First-principles data

Compound  Space group  System  Functional  Remark  Result  experiment
BaMgCu  P4/nmm  on the lattice of BaMgAu  WC  doubtful: it relaxed to a cell whose proportions differ from the given one's by over 8%  density of states N(E) averaged over approximately E_F ± 0.2 eV 0.793 states/eV per atom  -
Sr2BaIn  P4mm  -  LDA  -  mean atomic volume 41.7 Å³/atom  -
NaYOsH6  F-43m  -  r²SCAN  -  lowest zone-center optical phonon frequency (negative if imaginary) 154.9 1/cm; orientationally averaged electronic relative permittivity ε_r,∞ 4.827; direction-averaged n(0) 2.197; birefringence Δn (n_e − n_o) 0.000  -
TaAu  Cmme  -  HSE06  -  density of states N(E) averaged over approximately E_F ± 0.2 eV 0.562 states/eV per atom; average band velocity magnitude at E_F 6.084 10⁵ m/s  -
MgCd3SeS3  Amm2  -  r²SCAN  -  average electron effective mass 0.17 mₑ  -
Cs2SbOF5  I4mm  -  r²SCAN  -  ρ 4.216 g/cm^3; mean nearest-neighbour distance 2.205 Å; lattice parameter a 6.330 Å; mean distance between the antimony site and the 6 closest atoms 1.932 Å  -
B3N2P  I-4m2  at 5 GPa  DD-RSH-CAM  -  calculated band-gap energy 2.32 eV  -
Hf2ZrSSe5  Cm  -2% biaxial strain in the (001) plane  MACE-MPA-0+D3(BJ) (machine-learned potential)  without LO-TO splitting  maximum zone-center phonon frequency (no LO-TO splitting) 301 1/cm  -
CaCd2GeSi  I4mm  -  HSE12+SOC  -  calculated band-gap energy 0.00 eV  -
InAl3P2Sb2  R3m  -  HSE06  -  lowest zone-center optical phonon frequency (negative if imaginary) 45.70 1/cm  -
TiNbTa4  F-43m  -  r²SCAN  -  ρ 12.77 g/cm^3; mean nearest-neighbour distance 2.864 Å; lattice parameter a 7.661 Å; mean distance between the tantalum site and the 6 closest atoms 2.709 Å  -
Ti6CuSn2  P-62m  -  MACE-MPA-0 (machine-learned potential)  -  mean atomic volume 17.7 Å³/atom  -
Al2Se3 (dialuminum triselenide)  R-3m  -  r²SCAN+rVV10  -  mean atomic volume 21.6 Å³/atom  Al2Se3 (Cc): volume 24.63 Å³/atom (diffraction)
rammelsbergite (nickel diarsenide)  -  -  HSE03  -  density of states N(E) averaged over approximately E_F ± 0.2 eV 0.310 states/eV per atom  -
ScPd2In2  P-3m1  -  SCAN+rVV10  -  ΔE_f -0.79 eV per atom  -
BaPtZn  P6_3/mmc  -  PET-OMat-S (machine-learned potential)  -  compression modulus 50 GPa  -
wurtzite GaAs  P63mc  -  GFN1-xTB (tight binding)  -  total energy per atom referenced to the zinc-blende (B3) structure 4.25 meV per atom  -
CsCu4P3  R-3m  -  r²SCAN  without LO-TO splitting  maximum zone-center phonon frequency (no LO-TO splitting) 336 1/cm  -
Mg3HfZrTiN6  C2  -  LDA (VWN)  doubtful: it includes the strain energy of another functional's geometry  E_mix (ref. Mg3HfTi2N6 and Mg3HfZr2N6, both C2/m) 11.27 meV per atom  -
InGa3Se4Te2  Cm  -  MGGAC  -  calculated band-gap energy 1.66 eV  -
Nb4B2SnGe  P-6m2  -  r²SCAN  -  intrinsic resistivity at 300 K 33.4 μΩ·cm  -
Ba2AuCu  R3m  +2.4% uniaxial strain along [1-100]  r²SCAN  -  calculated band-gap energy 0.00 eV  -
GeSiO4  Cmmm  +1.5% shear strain between [001] and [100]  r²SCAN  without LO-TO splitting  maximum zone-center phonon frequency (no LO-TO splitting) 906 1/cm  -
GaAl2NAs2  Imm2  -  r²SCAN  -  lattice parameter a 3.748 Å; cell length b 11.24 Å; lattice parameter c 5.165 Å; ρ 4.388 g/cm^3; mean nearest-neighbour distance 2.103 Å; average distance d_avg from N to the 2 nearest atoms 1.879 Å  -